{"compound": "Pt3Au5", "space_group": "R-3m", "method": "GGA-PBEsol", "basal-plane ρe-ph at 300 K [μΩ cm]": 4.891, "phonon contribution to the c-axis resistivity at 300 K [μΩ cm]": 3.484, "λ": 0.151, "conduction-electron mean free path at 300 K [nm]": 24.77}
{"compound": "CoPtW2P4", "space_group": "P-3m1", "method": "r²SCAN", "basal-plane ρe-ph at 300 K [μΩ cm]": 31.70, "phonon contribution to the c-axis resistivity at 300 K [μΩ cm]": 65.70, "λ": 0.445, "conduction-electron mean free path at 300 K [nm]": 5.813}
{"compound": "BaScSn", "space_group": "P4/nmm", "method": "r²SCAN", "basal-plane ρe-ph at 300 K [μΩ cm]": 83.90, "phonon contribution to the c-axis resistivity at 300 K [μΩ cm]": 68.44, "λ": 0.349, "conduction-electron mean free path at 300 K [nm]": 3.334}
{"compound": "MgZrCu", "space_group": "P4/nmm", "method": "r²SCAN", "basal-plane ρe-ph at 300 K [μΩ cm]": 13.03, "phonon contribution to the c-axis resistivity at 300 K [μΩ cm]": 19.38, "λ": 0.280, "conduction-electron mean free path at 300 K [nm]": 12.12}
{"compound": "Ta4GaInC2", "space_group": "P-6m2", "system": "using the Ta4GaAlC2 cell parameters", "method": "GGA-PBEsol", "basal-plane ρe-ph at 300 K [μΩ cm]": 13.18, "phonon contribution to the c-axis resistivity at 300 K [μΩ cm]": 56.72, "λ": 0.341, "conduction-electron mean free path at 300 K [nm]": 8.202}
{"compound": "CaMgAu2Al", "space_group": "I-4m2", "method": "r²SCAN", "basal-plane ρe-ph at 300 K [μΩ cm]": 13.02, "phonon contribution to the c-axis resistivity at 300 K [μΩ cm]": 17.60, "λ": 0.430, "conduction-electron mean free path at 300 K [nm]": 8.585}
{"compound": "LaZr2Ir2", "space_group": "I4/mmm", "system": "using the LaTa2Ir2 cell parameters", "method": "GGA-PBEsol", "basal-plane ρe-ph at 300 K [μΩ cm]": 25.36, "phonon contribution to the c-axis resistivity at 300 K [μΩ cm]": 43.33, "λ": 0.416, "conduction-electron mean free path at 300 K [nm]": 5.491}
{"compound": "PdRh3", "space_group": "P4/mmm", "method": "r²SCAN", "basal-plane ρe-ph at 300 K [μΩ cm]": 8.451, "phonon contribution to the c-axis resistivity at 300 K [μΩ cm]": 9.923, "λ": 0.392, "conduction-electron mean free path at 300 K [nm]": 5.976}
{"compound": "YIn3", "space_group": "I4/mmm", "method": "GGA-PBEsol", "basal-plane ρe-ph at 300 K [μΩ cm]": 20.54, "phonon contribution to the c-axis resistivity at 300 K [μΩ cm]": 18.12, "λ": 0.539, "conduction-electron mean free path at 300 K [nm]": 6.176, "observed": "YIn3 (Pm-3m): resistivity = 8 μΩ cm (single crystal, 295 K, four-wire resistance)"}
{"compound": "In2NiCu", "space_group": "P4/mmm", "system": "using the Mg2NiCu cell parameters", "method": "GGA-PBEsol", "basal-plane ρe-ph at 300 K [μΩ cm]": 6.758, "phonon contribution to the c-axis resistivity at 300 K [μΩ cm]": 6.861, "λ": 0.272, "conduction-electron mean free path at 300 K [nm]": 19.36}
{"compound": "Mo2W5", "space_group": "R-3m", "method": "r²SCAN", "basal-plane ρe-ph at 300 K [μΩ cm]": 5.996, "phonon contribution to the c-axis resistivity at 300 K [μΩ cm]": 5.528, "λ": 0.288, "conduction-electron mean free path at 300 K [nm]": 16.29}
{"compound": "Zr4SnC2As", "space_group": "P-6m2", "method": "r²SCAN", "basal-plane ρe-ph at 300 K [μΩ cm]": 17.01, "phonon contribution to the c-axis resistivity at 300 K [μΩ cm]": 66.83, "λ": 0.212, "conduction-electron mean free path at 300 K [nm]": 12.13}
{"compound": "Pd3Pt", "space_group": "I4/mmm", "system": "using the Rh3Pt cell parameters", "method": "GGA-PBEsol", "basal-plane ρe-ph at 300 K [μΩ cm]": 8.366, "phonon contribution to the c-axis resistivity at 300 K [μΩ cm]": 10.58, "λ": 0.357, "conduction-electron mean free path at 300 K [nm]": 6.618}
{"compound": "Ti2MoSi", "space_group": "P42/mmc", "method": "GGA-PBEsol", "remark": "doubtful", "basal-plane ρe-ph at 300 K [μΩ cm]": 81.34, "phonon contribution to the c-axis resistivity at 300 K [μΩ cm]": 81.49, "λ": 0.886, "conduction-electron mean free path at 300 K [nm]": 1.398}
{"compound": "NbIrNiZn", "space_group": "I-4m2", "method": "GGA-PBEsol", "remark": "doubtful", "basal-plane ρe-ph at 300 K [μΩ cm]": 41.32, "phonon contribution to the c-axis resistivity at 300 K [μΩ cm]": 82.11, "λ": 0.128, "conduction-electron mean free path at 300 K [nm]": 21.83}
{"compound": "Rh2CuAl3", "space_group": "P4/mmm", "method": "r²SCAN", "basal-plane ρe-ph at 300 K [μΩ cm]": 6.596, "phonon contribution to the c-axis resistivity at 300 K [μΩ cm]": 5.974, "λ": 0.154, "conduction-electron mean free path at 300 K [nm]": 35.62}
{"compound": "In2AlP3", "space_group": "P-3m1", "system": "-3% equibiaxial strain in (0001)", "method": "GGA-PBEsol", "basal-plane ρe-ph at 300 K [μΩ cm]": 35.44, "phonon contribution to the c-axis resistivity at 300 K [μΩ cm]": 42.37, "λ": 0.946, "conduction-electron mean free path at 300 K [nm]": 3.420}
{"compound": "V4As2CN", "space_group": "P-3m1", "method": "r²SCAN", "basal-plane ρe-ph at 300 K [μΩ cm]": 67.80, "phonon contribution to the c-axis resistivity at 300 K [μΩ cm]": 52.83, "λ": 0.867, "conduction-electron mean free path at 300 K [nm]": 2.042}
{"compound": "Ti4RhAg", "space_group": "P4/mmm", "method": "r²SCAN", "basal-plane ρe-ph at 300 K [μΩ cm]": 20.85, "phonon contribution to the c-axis resistivity at 300 K [μΩ cm]": 39.46, "λ": 0.250, "conduction-electron mean free path at 300 K [nm]": 7.344}
{"compound": "YAu2Mg2", "space_group": "I4/mmm", "method": "r²SCAN", "basal-plane ρe-ph at 300 K [μΩ cm]": 13.40, "phonon contribution to the c-axis resistivity at 300 K [μΩ cm]": 14.51, "λ": 0.420, "conduction-electron mean free path at 300 K [nm]": 8.157}
{"compound": "Ca2PdAuP2", "space_group": "P-6m2", "method": "r²SCAN", "basal-plane ρe-ph at 300 K [μΩ cm]": 10.52, "λ": 0.259, "conduction-electron mean free path at 300 K [nm]": 18.30}
{"compound": "CaMgAl", "space_group": "P-62m", "method": "r²SCAN", "basal-plane ρe-ph at 300 K [μΩ cm]": 37.64, "phonon contribution to the c-axis resistivity at 300 K [μΩ cm]": 17.74, "λ": 0.370, "conduction-electron mean free path at 300 K [nm]": 6.928}
{"compound": "NiAs-type SnCu", "method": "GGA-PBEsol", "basal-plane ρe-ph at 300 K [μΩ cm]": 4.979, "phonon contribution to the c-axis resistivity at 300 K [μΩ cm]": 6.673, "λ": 0.320, "conduction-electron mean free path at 300 K [nm]": 17.16}
{"compound": "Sc4PdAg3", "space_group": "P4/mmm", "method": "r²SCAN", "basal-plane ρe-ph at 300 K [μΩ cm]": 20.02, "phonon contribution to the c-axis resistivity at 300 K [μΩ cm]": 21.51, "λ": 0.406, "conduction-electron mean free path at 300 K [nm]": 5.069}